{"compound": "trigonal Zn7HgS6Se2", "space_group": "P3m1, trigonal", "method": "PET-OMAD-S (machine-learned potential)", "energy of formation [eV/atom]": -0.69}
{"compound": "cubic GaCoIrSc", "space_group": "F-43m, cubic", "method": "DFT (PBEsol)", "energy of formation [eV/atom]": -0.63}
{"compound": "hexagonal Zn3Rh2Y", "space_group": "P6/mmm, hexagonal", "method": "r2SCAN meta-GGA", "energy of formation [eV/atom]": -0.60}
{"compound": "triclinic La3Cs3Te2S4", "space_group": "P1, triclinic", "method": "DFT-LDA", "remark": "doubtful: it includes the strain energy of another functional's geometry", "energy of formation [eV/atom]": -1.76}
{"compound": "tetragonal Au3YP", "space_group": "P4mm, tetragonal", "method": "HSE06 hybrid DFT", "remark": "doubtful: it includes the strain energy of another functional's geometry", "energy of formation [eV/atom]": -0.55}
{"compound": "tetragonal MgCd4S5", "space_group": "I-4m2, tetragonal", "method": "MS1", "remark": "doubtful: it includes the strain energy of another functional's geometry", "energy of formation [eV/atom]": -0.83}
{"compound": "orthorhombic Al2IrRu2Ti", "space_group": "Cmmm, orthorhombic", "method": "optPBE-vdW", "energy of formation [eV/atom]": -0.85}
{"compound": "RuRh5", "space_group": "Cmmm", "method": "r2SCAN+rVV10", "energy of formation [eV/atom]": 0.01}
{"compound": "monoclinic CaBaAs12", "space_group": "Pm, monoclinic", "method": "PET-OMat-S (machine-learned potential)", "energy of formation [eV/atom]": -0.16}
{"compound": "monoclinic RhZr2Ge", "space_group": "P2_1/m, monoclinic", "method": "AM05", "remark": "doubtful: it includes the strain energy of another functional's geometry", "energy of formation [eV/atom]": -0.80}
{"compound": "tetragonal AlCuNi2", "space_group": "P4/mmm, tetragonal", "method": "LAK", "energy of formation [eV/atom]": -0.31, "experiment": "AlCuNi2 (alloy, Pm-3m): formation enthalpy = -155.6 kJ/mol (high-temperature direct reaction calorimetry)"}
{"compound": "tetragonal Hf2N2S", "space_group": "I4/mmm, tetragonal", "method": "HSE06 hybrid DFT", "energy of formation [eV/atom]": -1.70}
{"compound": "tetragonal Mo5Ta2", "space_group": "I4/mmm, tetragonal", "method": "r2SCAN-L", "energy of formation [eV/atom]": -0.09}
{"compound": "rhombohedral AuZr2C", "space_group": "R-3m, rhombohedral", "method": "DFT (PBEsol)", "energy of formation [eV/atom]": -0.73}
{"compound": "trigonal Ga3Pb3Ge2SbO14", "space_group": "P321, trigonal", "method": "MACE-MPA-0 (machine-learned potential)", "energy of formation [eV/atom]": -1.77}
{"compound": "trigonal Zn2AgAu2Ca", "space_group": "P-3m1, trigonal", "method": "r2SCAN meta-GGA", "energy of formation [eV/atom]": -0.45}
{"compound": "orthorhombic Ag2YLa", "space_group": "Amm2, orthorhombic", "method": "r2SCAN+SOC", "energy of formation [eV/atom]": -0.27}
{"compound": "tetragonal W3Nb2Ta", "space_group": "P4/mmm, tetragonal", "method": "optB88-vdW", "energy of formation [eV/atom]": -0.07}
{"compound": "rhombohedral RhIr3Sr2", "space_group": "R-3m, rhombohedral", "method": "DFT (PBEsol)", "energy of formation [eV/atom]": -0.23}
{"compound": "tetragonal InAlMg6", "space_group": "P4/mmm, tetragonal", "method": "DFT (PBEsol)", "energy of formation [eV/atom]": -0.05}
{"compound": "monoclinic SrBaH3Br", "space_group": "C2/m, monoclinic", "method": "WC", "energy of formation [eV/atom]": -1.05}
{"compound": "orthorhombic Al4V4Nb3Ta", "space_group": "Pmm2, orthorhombic", "method": "BEEF-vdW", "energy of formation [eV/atom]": -0.22}
{"compound": "rhombohedral In2CdGeO6", "space_group": "R-3, rhombohedral", "method": "DFT-LDA", "energy of formation [eV/atom]": -1.74}
{"compound": "hexagonal SnIn2Ni3", "space_group": "P6/mmm, hexagonal", "method": "MACE-MPA-0 (machine-learned potential)", "energy of formation [eV/atom]": -0.22}